DFT results

| Formula | Symmetry | System | Theory | Remark | Result | expt. |
|---|---|---|---|---|---|---|
| RbPCl₃F | P1, no. 1 | - | PBEsol | doubtful | m_h* (harmonic average over directions) 3.851 m0 | - |
| MgTiZn | P4/nmm, no. 129 | on the lattice of MgHfZn | r2SCAN+SOC | - | DOS within ~0.2 eV of E_F 0.676 states/eV per atom | - |
| MgCd₂Se₃ | Cc, no. 9 | - | LDA | - | formation energy per atom -0.8 eV atom⁻¹ | - |
| TiRu2NiAl2 | Cmmm | on the lattice of TiRu2RhAl2 | WC | - | DOS within ~0.2 eV of E_F 0.265 states/eV per atom | - |
| CdHgS2 | C2 | - | rVV10 | - | mean atomic volume 23 Å^3/atom | - |
| SrY₂Te₄ | P2/m, no. 10 | - | PBEsol | - | mean atomic volume 35 Å^3/atom | - |
| MgScInGa | Pmmm, no. 47 | - | PET-OMat-S (machine-learned potential) | without LO-TO splitting | highest-frequency Γ mode without LO–TO splitting 272 1/cm | - |
| ordered Cs₀.₅Rb₀.₅K₀.₂₅Na₀.₇₅S | Fmm2, no. 42 | - | PBEsol | - | mean atomic volume 30 Å^3/atom | - |
| C38-type MnAlGe | - | +2% uniaxial strain along [001], other dimensions held | PBEsol+SOC | - | magnetic moment per atom 0.7 Bohr magnetons per atom | unstrained MnAlGe (Cu2Sb type, P4/nmm): saturation moment per atom 0.567 μB (spontaneous moment) |
| Zr₅Ga | P4/mmm, no. 123 | - | r2SCAN+SOC | - | formation energy per atom -0.2 eV atom⁻¹ | - |
| Y₂Pd₂O₅ | P4₂/m, no. 84 | - | r2SCAN | - | formation energy per atom -2.4 eV atom⁻¹ | - |
| Ta3Hg | Pm-3n | - | SevenNet-0 (machine-learned potential) | - | mean atomic volume 19 Å^3/atom | - |
| MgPbPAs | I212121 | - | r2SCAN | - | density ρ 5.040 g/cm³; mean nearest-neighbour distance 2.588 Å; length of lattice vector a 6.008 Å; lattice parameter b 6.103 Å; c-axis lattice parameter 12.12 Å; average distance from Pb to its 4 nearest neighbors 2.667 Å | - |
| ordered HfSi₀.₅Ge₀.₅O₄ | I4̄m2, no. 119 | - | r2SCAN | - | modulus of rigidity (Hill average) 106.6 GPa; Hill Young's modulus E_H 277.6 GPa; highest phonon frequency at q = 0 for the cell used in the calculation 993.1 1/cm; energy of mixing ΔE_mix (reference states: HfSiO₄ and HfGeO₄, both in space group I41/amd) 6.810 meV/atom; Poisson's ratio (Hill) 0.302; polycrystalline longitudinal sound velocity 7.180 km s⁻¹ | - |
| Zr₂NiGe | P2₁/m, no. 11 | - | r2SCAN | - | length of lattice vector a 5.406 Å; lattice parameter b 3.738 Å; c-axis lattice parameter 7.587 Å; density ρ 7.270 g/cm³; mean nearest-neighbour distance 2.563 Å; lattice parameter β (conventional cell) 110.8 degrees | - |
| TiRh2Zn | Pmmm | - | r2SCAN-L | - | mean atomic volume 14 Å^3/atom | - |
| NiAs-type SnCu | P63/mmc | +3% shear strain between [0001] and [11-20] | LDA | - | DOS within ~0.2 eV of E_F 0.322 states/eV per atom; mean carrier speed at the Fermi energy 11.58 10⁵ m/s; strain energy E_s 2.873 meV/atom; shear component of the stress tensor 1.763 GPa | - |
| CaPdF₆ | Fm3̄m, no. 225 | - | PBEsol | - | Poisson's ratio (Hill) 0.334 | - |
| TiCuAl₄ | P3m1, no. 156 | - | EAM (force field) | - | mean atomic volume 16 Å^3/atom | - |
| Ga₃In₂Bi₃Sb₂ | C2, no. 5 | - | r2SCAN | - | formation energy per atom -0.1 eV atom⁻¹ | - |
| ordered Hf₁.₅Zr₀.₅Al | P3̄m1, no. 164 | - | HSE06 | - | calculated band gap 0.0 eV | - |
| sphalerite-type CdTe | - | +4.5% shear strain between [001] and [110] | MN15 | - | calculated band gap 2.3 eV | unstrained CdTe (F-43m): band gap 1.56 eV (0 K) |
| TiPtAl | P6₃/mmc, no. 194 | - | r2SCAN | - | length of lattice vector a 4.407 Å; c-axis lattice parameter 5.441 Å; density ρ 9.796 g/cm³; mean nearest-neighbour distance 2.603 Å | a = 4.393, c = 5.484 Å (single crystal, single-crystal X-ray diffraction) |
| SrAl₂Te₂Se₂ | Pnc2, no. 30 | - | r2SCAN | without LO-TO splitting | highest-frequency Γ mode without LO–TO splitting 409 1/cm | - |